Compound; Space group; Case; Method; Remark; Valence band maximum below the vacuum level [eV]; lab value
CuPt-ordered GaInSb2; -; (11-20) facet, 6.8 Å thick film; LDA; -; 4.72; -
GeS2; P42/nmc; sheet, 1 layer; PBE+D3(BJ); -; 5.60; -
monoclinic copper indium aluminum oxide (Cu2InAlO4); C2/m; (010) facet, 7.6 Å thick film; PBEsol; -; 4.64; -
InGaN2; -; (11-20) film, about 8 Å thick (on the ordered crystal's own axes), with Al for the outermost In; PBEsol; -; 5.57; -
orthorhombic Cd2BeSSe2; Imm2; (010) facet, 12.3 Å thick film; PBE; -; 5.43; -
orthorhombic tin(II) selenide; Pnma; sheet, 4L; PBE; -; 4.28; SnSe (orthorhombic (GeS-type, Pnma)): ionisation energy 4.92 eV ((100) face, XPS secondary cut-off)
beta-tin(IV) nitride; -; (0001) facet, 3.4 Å thick film; PBE; -; 6.28; Sn3N4 (Fd-3m): ionisation energy 5.9 eV (film)
B1 lithium chloride; -; (110) facet, 10.7 Å thick film; PBEsol; -; 6.71; -
orthorhombic scandium indium nitride (Sc4InN5); Immm; (010) facet, 6.8 Å thick film; PBEsol; -; 3.86; -
1T-HfS2; P-3m1; sheet, 3 layers; PBE+D3(BJ); -; 6.30; -
hexagonal yttrium lutetium oxide (YLuO3); P6_3/mmc; (11-20) facet, 3.6 Å thick film; AM05; -; 4.94; -
trigonal NiTeSe; P3m1; (11-20) facet, 3.7 Å thick film; revPBE; -; 4.41; -
3R-indium(II) selenide; -; sheet, 2L; r2SCAN+D3(BJ); -; 5.91; -
tetragonal lithium hexafluoroplatinate(IV) (Li2PtF6); P4_2/mnm; (001) facet, 4.6 Å thick film; rSCAN; -; 7.32; -
trigonal AlInSbAs; P3m1; (11-20) facet, 19.7 Å thick film; r2SCAN+D3(BJ)-ATM; -; 5.02; -
trigonal Ge7C; P3m1; (11-20) facet, 3.8 Å thick film; PBEsol; -; 4.77; -
Hf3Se2S3Te; -; sheet; PBE0@PBE; -; 6.45; -
trigonal cadmium zinc telluride (Cd2ZnTe3); P3m1; (11-20) facet, 9.1 Å thick film; AM05; -; 5.30; -
monoclinic AlGa3As2P2; Cm; (010) facet, 5.9 Å thick film; HSE06@PBE; -; 5.72; -
CdHgSeTe; P3m1; (11-20) surface, 4.6 Å film; PBE; -; 5.53; -
rhombohedral MoSTe; R3m; sheet, 2L; HSE06@PBE; doubtful; 3.56; -
CuPt-ordered In2AsSb; -; (11-20) facet, 6.7 Å thick film; HSE06; -; 5.08; -
orthorhombic magnesium zinc oxide (Mg2ZnO3); Immm; (001) facet, 13.6 Å thick film; r2SCAN; -; 4.56; -
rhombohedral indium sesquioxide; -; (0001) facet, 4.9 Å thick film; HSE06@PBE; -; 6.75; In2O3 (Ia-3): ionisation energy 8.15 eV